Simulation summary

Q: What does GGA-PBEsol give for FeMn4CoPt4 (Amm2)?
A: The V/N is 13.2 Å³/atom.

Task: estimate the MEAM (force field) result for Fe (iron) (Fm-3m).
Answer: V/N 11.8 Å³/atom
In the lab, it shows a volume of 11.58 Å³/atom (diffraction).

Q: What does GGA-PBEsol give for SrZn2P2 (I4/mmm)?
A: The V/N is 19.3 Å³/atom.

Task: estimate the MACE-MPA-0 (machine-learned potential) result for La2Sc4Ge3O2 (I4/mmm).
Answer: V/N 20.9 Å³/atom

Task: estimate the LDA result for Zn2SiGeP4 (I-4).
Answer: V/N 18.7 Å³/atom

Task: estimate the PET-MAD-S 1.6 (machine-learned potential) result for CaAuP (P6_3/mmc).
Answer: V/N 20.9 Å³/atom
As measured, CaAuP (P63/mmc) has a volume of 20.47 Å³/atom (diffraction).

Task: estimate the HSE result for Sc8Ni6InSn (P2/m).
Answer: V/N 17.4 Å³/atom

Q: What does r²SCAN give for CoPd2Ni4 (R3m)?
A: The V/N is 12.1 Å³/atom.

Q: What does PET-OMAD-S (machine-learned potential) give for Ti3V2C5 (C2/m)?
A: The V/N is 9.4 Å³/atom.

Q: What does r2SCAN+D3(BJ) give for InAlO3 (Cmc2_1)?
A: The V/N is 12.1 Å³/atom.

Q: What does SevenNet-l3i5 (machine-learned potential) give for SrCu2As2 (P4/nmm)?
A: The V/N is 19.1 Å³/atom.

Q: What does PET-OMAD-S (machine-learned potential) give for MgHfPt2SbAs (Fdd2)?
A: The V/N is 20.0 Å³/atom.

Task: estimate the BEEF-vdW result for Mg2NiS3O (Amm2).
Answer: V/N 16.5 Å³/atom

Q: What does SG4 give for PtNiAl3 (P2_1/m)?
A: The V/N is 14.7 Å³/atom.

Task: estimate the HSE result for YLu3Sc4In2N10 (C2).
Answer: V/N 12.6 Å³/atom

Task: estimate the GGA-PBEsol result for BaSrLi2Bi2Te6 (Pm).
Answer: V/N 32.6 Å³/atom